Relaxed structures from a DFT study of Zr on W's site in WS2 (P63/mmc)

They can include metastable forms and reference structures, such as a clean host or a free molecule. Learned potentials proposed many of the starting structures, and made any amorphous part.

A periodic cell (S36W17Zr), relaxed in HSE06:
54
Lattice="9.5115 0 0 4.7557 8.2372 0 0 0 12.4942" pbc="T T T"
S 1.676 0.868 1.548
S 7.84 0.869 1.542
S 9.514 3.764 1.548
S 4.76 0.912 1.571
S 3.169 3.663 1.582
S 6.349 3.666 1.584
S 4.761 6.415 1.586
S 7.938 6.415 1.571
S 11.094 6.415 1.57
W 3.191 1.813 3.119
W 6.312 1.815 3.117
Zr 9.499 1.821 3.116
W 4.751 4.574 3.117
W 7.928 4.607 3.117
W 11.089 4.603 3.117
W 6.369 7.307 3.117
W 9.508 7.32 3.118
W 12.653 7.305 3.118
S 6.348 3.667 4.649
S 4.761 6.414 4.648
S 1.673 0.869 4.688
S 4.76 0.913 4.665
S 7.843 0.869 4.692
S 3.171 3.665 4.652
S 9.514 3.763 4.686
S 7.936 6.414 4.664
S 11.094 6.415 4.665
S 3.171 1.827 7.822
S 6.342 1.828 7.822
S 9.513 1.829 7.822
S 4.756 4.575 7.823
S 7.927 4.574 7.822
S 11.097 4.575 7.821
S 6.343 7.322 7.823
S 9.513 7.321 7.822
S 12.682 7.322 7.822
W 1.59 0.92 9.371
W 4.761 0.92 9.37
W 7.932 0.92 9.37
W 3.175 3.665 9.37
W 6.346 3.665 9.371
W 9.517 3.666 9.369
W 4.761 6.412 9.37
W 7.931 6.411 9.37
W 11.102 6.412 9.369
S 3.17 1.832 10.919
S 6.34 1.831 10.918
S 9.511 1.833 10.918
S 4.754 4.578 10.917
S 7.927 4.578 10.917
S 11.095 4.579 10.917
S 6.34 7.324 10.918
S 9.512 7.324 10.917
S 12.681 7.324 10.918

A periodic cell (S36W17Zr, charge +1, net moment 1 μB), relaxed in HSE06 with forces of up to 0.13 eV/Å left:
54
Lattice="9.5115 0 0 4.7557 8.2372 0 0 0 12.4942" pbc="T T T"
S 1.672 0.861 1.543
S 7.838 0.864 1.544
S 9.508 3.765 1.546
S 4.754 0.914 1.571
S 3.181 3.666 1.581
S 6.352 3.662 1.583
S 4.762 6.421 1.582
S 7.946 6.416 1.561
S 11.088 6.406 1.568
W 3.184 1.823 3.119
W 6.302 1.817 3.121
Zr 9.504 1.822 3.118
W 4.76 4.581 3.118
W 7.926 4.619 3.12
W 11.094 4.593 3.118
W 6.382 7.298 3.115
W 9.509 7.321 3.119
W 12.646 7.294 3.114
S 1.673 0.862 4.692
S 4.751 0.914 4.667
S 7.837 0.867 4.692
S 3.178 3.672 4.655
S 6.352 3.665 4.655
S 9.507 3.764 4.691
S 4.76 6.423 4.651
S 7.943 6.42 4.675
S 11.091 6.41 4.667
S 3.172 1.828 7.824
S 6.341 1.827 7.825
S 9.512 1.829 7.824
S 4.756 4.573 7.825
S 7.928 4.574 7.824
S 11.096 4.573 7.823
S 6.342 7.321 7.825
S 9.511 7.321 7.825
S 12.683 7.322 7.823
W 1.591 0.92 9.369
W 4.761 0.921 9.371
W 7.932 0.921 9.369
W 3.176 3.666 9.369
W 6.347 3.666 9.37
W 9.517 3.666 9.369
W 4.761 6.413 9.369
W 7.931 6.412 9.369
W 11.102 6.411 9.367
S 3.167 1.832 10.916
S 6.342 1.832 10.915
S 9.51 1.832 10.914
S 4.754 4.579 10.913
S 7.926 4.578 10.914
S 11.096 4.579 10.914
S 6.34 7.325 10.914
S 9.511 7.322 10.913
S 12.679 7.324 10.913

A periodic cell (S36W17Zr, net moment 2 μB), relaxed in HSE06:
54
Lattice="9.5115 0 0 4.7557 8.2372 0 0 0 12.4942" pbc="T T T"
S 1.671 0.864 1.537
S 7.84 0.867 1.544
S 9.508 3.763 1.536
S 4.748 0.914 1.564
S 3.184 3.671 1.578
S 6.351 3.661 1.583
S 4.76 6.424 1.585
S 7.947 6.417 1.561
S 11.085 6.403 1.562
W 3.187 1.833 3.119
W 6.289 1.815 3.12
Zr 9.513 1.831 3.119
W 4.765 4.583 3.119
W 7.93 4.62 3.119
W 11.102 4.589 3.119
W 6.388 7.299 3.118
W 9.512 7.323 3.119
W 12.633 7.285 3.117
S 1.671 0.863 4.701
S 4.747 0.913 4.674
S 7.84 0.867 4.693
S 3.184 3.672 4.66
S 6.352 3.662 4.656
S 9.508 3.762 4.702
S 4.759 6.424 4.652
S 7.946 6.418 4.676
S 11.087 6.403 4.675
S 3.172 1.83 7.821
S 6.341 1.83 7.821
S 9.511 1.83 7.82
S 4.756 4.576 7.82
S 7.926 4.576 7.821
S 11.097 4.575 7.82
S 6.341 7.321 7.821
S 9.511 7.322 7.821
S 12.683 7.322 7.82
W 1.59 0.92 9.369
W 4.76 0.92 9.37
W 7.931 0.92 9.368
W 3.175 3.666 9.368
W 6.346 3.665 9.368
W 9.516 3.665 9.368
W 4.76 6.411 9.368
W 7.931 6.411 9.368
W 11.102 6.411 9.368
S 3.169 1.831 10.917
S 6.342 1.831 10.917
S 9.511 1.831 10.917
S 4.755 4.577 10.916
S 7.926 4.577 10.915
S 11.097 4.577 10.915
S 6.341 7.322 10.916
S 9.511 7.322 10.916
S 12.681 7.322 10.916

A periodic cell (S36W17Zr), relaxed in DD-RSH-CAM:
54
Lattice="9.5115 0 0 4.7557 8.2372 0 0 0 12.4942" pbc="T T T"
S 1.676 0.868 1.547
S 7.841 0.869 1.542
S 9.514 3.765 1.549
S 4.76 0.914 1.572
S 3.17 3.663 1.58
S 6.35 3.666 1.584
S 4.762 6.415 1.585
S 7.938 6.416 1.569
S 11.094 6.416 1.571
W 3.19 1.813 3.119
W 6.312 1.816 3.118
Zr 9.5 1.819 3.118
W 4.749 4.572 3.118
W 7.926 4.611 3.118
W 11.09 4.604 3.118
W 6.369 7.304 3.119
W 9.509 7.321 3.119
W 12.653 7.304 3.119
S 1.675 0.867 4.69
S 4.76 0.914 4.666
S 7.842 0.868 4.696
S 3.17 3.664 4.657
S 6.349 3.667 4.652
S 9.514 3.765 4.688
S 4.762 6.414 4.652
S 7.938 6.416 4.668
S 11.095 6.415 4.666
S 3.171 1.828 7.818
S 6.341 1.829 7.819
S 9.512 1.829 7.818
S 4.756 4.575 7.819
S 7.926 4.574 7.819
S 11.097 4.575 7.817
S 6.342 7.322 7.819
S 9.512 7.321 7.818
S 12.682 7.321 7.818
W 1.59 0.92 9.37
W 4.761 0.92 9.369
W 7.931 0.92 9.369
W 3.175 3.665 9.369
W 6.346 3.665 9.369
W 9.516 3.665 9.368
W 4.761 6.412 9.368
W 7.931 6.412 9.369
W 11.101 6.411 9.368
S 3.17 1.831 10.92
S 6.34 1.831 10.92
S 9.511 1.832 10.919
S 4.754 4.577 10.919
S 7.926 4.577 10.918
S 11.095 4.578 10.919
S 6.34 7.323 10.919
S 9.511 7.323 10.919
S 12.681 7.323 10.919

A periodic cell (S36W17Zr, charge -1, net moment 1 μB), relaxed in DD-RSH-CAM:
54
Lattice="9.5115 0 0 4.7557 8.2372 0 0 0 12.4942" pbc="T T T"
S 1.673 0.872 1.54
S 7.842 0.87 1.536
S 9.515 3.761 1.542
S 4.759 0.913 1.567
S 3.171 3.664 1.583
S 6.348 3.666 1.584
S 4.761 6.415 1.585
S 7.936 6.415 1.572
S 11.093 6.416 1.567
W 3.193 1.814 3.119
W 6.311 1.817 3.118
Zr 9.502 1.822 3.118
W 4.753 4.575 3.118
W 7.928 4.605 3.118
W 11.091 4.604 3.118
W 6.366 7.308 3.118
W 9.51 7.322 3.119
W 12.655 7.304 3.118
S 1.673 0.871 4.696
S 4.76 0.912 4.671
S 7.843 0.869 4.7
S 3.171 3.664 4.654
S 6.348 3.666 4.652
S 9.515 3.76 4.695
S 4.761 6.414 4.652
S 7.936 6.414 4.665
S 11.094 6.415 4.67
S 3.171 1.83 7.821
S 6.341 1.83 7.821
S 9.512 1.83 7.82
S 4.756 4.576 7.821
S 7.926 4.575 7.821
S 11.097 4.576 7.82
S 6.341 7.322 7.822
S 9.511 7.322 7.822
S 12.682 7.322 7.821
W 1.589 0.92 9.369
W 4.76 0.92 9.369
W 7.931 0.92 9.369
W 3.175 3.665 9.369
W 6.345 3.665 9.369
W 9.516 3.665 9.369
W 4.76 6.411 9.369
W 7.93 6.411 9.369
W 11.102 6.411 9.369
S 3.17 1.831 10.918
S 6.341 1.83 10.917
S 9.511 1.831 10.918
S 4.755 4.576 10.917
S 7.926 4.576 10.916
S 11.096 4.577 10.917
S 6.34 7.322 10.917
S 9.512 7.322 10.916
S 12.682 7.323 10.917

A periodic cell (S36W17Zr, charge -2), relaxed in DD-RSH-CAM:
54
Lattice="9.5115 0 0 4.7557 8.2372 0 0 0 12.4942" pbc="T T T"
S 1.668 0.876 1.523
S 7.847 0.873 1.522
S 9.517 3.755 1.524
S 4.76 0.914 1.556
S 3.172 3.665 1.577
S 6.346 3.666 1.576
S 4.76 6.413 1.577
S 7.934 6.413 1.571
S 11.095 6.415 1.559
W 3.196 1.818 3.118
W 6.309 1.822 3.118
Zr 9.505 1.825 3.117
W 4.755 4.577 3.118
W 7.924 4.596 3.118
W 11.097 4.603 3.118
W 6.357 7.309 3.118
W 9.512 7.324 3.119
W 12.659 7.301 3.118
S 1.667 0.876 4.712
S 4.76 0.914 4.681
S 7.848 0.873 4.713
S 3.173 3.665 4.659
S 6.346 3.666 4.659
S 9.517 3.753 4.712
S 4.76 6.412 4.659
S 7.933 6.412 4.665
S 11.096 6.414 4.678
S 3.171 1.831 7.817
S 6.341 1.831 7.817
S 9.511 1.831 7.815
S 4.755 4.577 7.816
S 7.925 4.576 7.817
S 11.097 4.576 7.817
S 6.34 7.322 7.818
S 9.511 7.322 7.817
S 12.682 7.323 7.817
W 1.589 0.92 9.369
W 4.76 0.92 9.37
W 7.931 0.92 9.369
W 3.175 3.665 9.369
W 6.344 3.665 9.369
W 9.516 3.665 9.37
W 4.76 6.41 9.37
W 7.93 6.411 9.369
W 11.101 6.411 9.369
S 3.171 1.83 10.922
S 6.342 1.83 10.922
S 9.512 1.83 10.923
S 4.756 4.576 10.923
S 7.926 4.575 10.921
S 11.097 4.576 10.921
S 6.34 7.321 10.921
S 9.512 7.321 10.921
S 12.682 7.322 10.921

A periodic cell (S36W17Zr, charge +2, net moment 2 μB), relaxed in DD-RSH-CAM:
54
Lattice="9.5115 0 0 4.7557 8.2372 0 0 0 12.4942" pbc="T T T"
S 1.681 0.859 1.548
S 7.841 0.863 1.542
S 9.516 3.776 1.546
S 7.948 6.407 1.546
S 4.77 0.911 1.56
S 3.16 3.657 1.587
S 6.342 3.67 1.578
S 4.763 6.421 1.585
S 11.086 6.424 1.558
W 3.216 1.795 3.115
W 6.311 1.826 3.122
Zr 9.495 1.827 3.12
W 4.742 4.575 3.12
W 7.91 4.614 3.12
W 11.081 4.636 3.12
W 6.401 7.278 3.118
W 9.503 7.321 3.119
W 12.639 7.297 3.117
S 1.684 0.858 4.687
S 4.768 0.912 4.677
S 7.84 0.865 4.696
S 3.16 3.657 4.651
S 6.341 3.671 4.662
S 9.513 3.774 4.696
S 4.763 6.423 4.652
S 7.947 6.411 4.691
S 11.087 6.423 4.68
S 3.17 1.829 7.824
S 6.34 1.829 7.825
S 9.511 1.83 7.824
S 4.755 4.575 7.825
S 7.926 4.574 7.825
S 11.095 4.575 7.825
S 6.34 7.321 7.826
S 9.511 7.321 7.825
S 12.682 7.321 7.825
W 1.591 0.921 9.369
W 4.763 0.922 9.368
W 7.933 0.921 9.368
W 3.177 3.666 9.368
W 6.347 3.667 9.368
W 9.518 3.666 9.368
W 4.763 6.413 9.369
W 7.932 6.411 9.368
W 11.103 6.413 9.368
S 3.169 1.83 10.912
S 6.341 1.83 10.912
S 9.51 1.83 10.912
S 4.754 4.576 10.912
S 7.925 4.576 10.912
S 11.096 4.576 10.912
S 6.34 7.322 10.912
S 9.51 7.322 10.911
S 12.681 7.322 10.912

A periodic cell (S36W17Zr, charge +1, net moment 1 μB), relaxed in DD-RSH-CAM:
54
Lattice="9.5115 0 0 4.7557 8.2372 0 0 0 12.4942" pbc="T T T"
S 1.673 0.861 1.543
S 7.838 0.864 1.546
S 9.508 3.767 1.544
S 4.753 0.915 1.57
S 3.181 3.667 1.579
S 6.353 3.661 1.582
S 4.762 6.422 1.581
S 7.948 6.417 1.557
S 11.088 6.406 1.567
W 3.187 1.824 3.12
W 6.298 1.816 3.122
Zr 9.507 1.825 3.119
W 4.76 4.58 3.119
W 7.926 4.624 3.121
W 11.096 4.594 3.118
W 6.386 7.295 3.116
W 9.509 7.321 3.119
W 12.643 7.291 3.115
S 1.674 0.861 4.695
S 4.75 0.915 4.67
S 7.837 0.866 4.692
S 3.179 3.672 4.659
S 6.353 3.664 4.658
S 9.507 3.767 4.694
S 4.76 6.423 4.654
S 7.945 6.421 4.68
S 11.09 6.408 4.67
S 3.172 1.828 7.821
S 6.34 1.827 7.821
S 9.511 1.828 7.82
S 4.756 4.573 7.821
S 7.927 4.574 7.82
S 11.096 4.573 7.819
S 6.341 7.32 7.821
S 9.511 7.321 7.821
S 12.683 7.321 7.82
W 1.591 0.92 9.369
W 4.761 0.921 9.37
W 7.932 0.921 9.368
W 3.175 3.666 9.368
W 6.347 3.666 9.369
W 9.517 3.666 9.368
W 4.761 6.413 9.368
W 7.932 6.412 9.368
W 11.102 6.411 9.367
S 3.167 1.831 10.918
S 6.341 1.831 10.917
S 9.51 1.831 10.916
S 4.754 4.578 10.916
S 7.925 4.577 10.916
S 11.095 4.579 10.916
S 6.34 7.324 10.916
S 9.511 7.322 10.916
S 12.679 7.323 10.915

A periodic cell (S36W17Zr, net moment 2 μB), relaxed in DD-RSH-CAM:
54
Lattice="9.5115 0 0 4.7557 8.2372 0 0 0 12.4942" pbc="T T T"
S 1.67 0.864 1.533
S 7.841 0.867 1.54
S 9.508 3.763 1.533
S 4.75 0.915 1.563
S 3.184 3.671 1.576
S 6.351 3.662 1.579
S 4.76 6.424 1.581
S 7.947 6.417 1.559
S 11.086 6.404 1.561
W 3.187 1.831 3.119
W 6.293 1.817 3.12
Zr 9.511 1.829 3.119
W 4.765 4.584 3.119
W 7.929 4.618 3.12
W 11.101 4.59 3.119
W 6.386 7.3 3.118
W 9.512 7.323 3.119
W 12.637 7.287 3.117
S 1.671 0.864 4.704
S 4.749 0.914 4.676
S 7.84 0.867 4.697
S 3.183 3.672 4.662
S 6.352 3.662 4.66
S 9.508 3.762 4.705
S 4.76 6.424 4.656
S 7.946 6.418 4.678
S 11.088 6.404 4.676
S 3.171 1.83 7.819
S 6.34 1.829 7.819
S 9.511 1.829 7.817
S 4.756 4.575 7.818
S 7.926 4.575 7.819
S 11.096 4.575 7.818
S 6.34 7.321 7.819
S 9.511 7.322 7.819
S 12.682 7.322 7.818
W 1.59 0.92 9.369
W 4.76 0.92 9.37
W 7.931 0.92 9.368
W 3.175 3.666 9.368
W 6.345 3.665 9.368
W 9.516 3.665 9.368
W 4.76 6.411 9.368
W 7.931 6.411 9.368
W 11.101 6.411 9.367
S 3.169 1.831 10.919
S 6.341 1.831 10.919
S 9.51 1.831 10.919
S 4.755 4.577 10.919
S 7.925 4.576 10.918
S 11.096 4.577 10.918
S 6.34 7.322 10.918
S 9.511 7.321 10.918
S 12.681 7.322 10.918
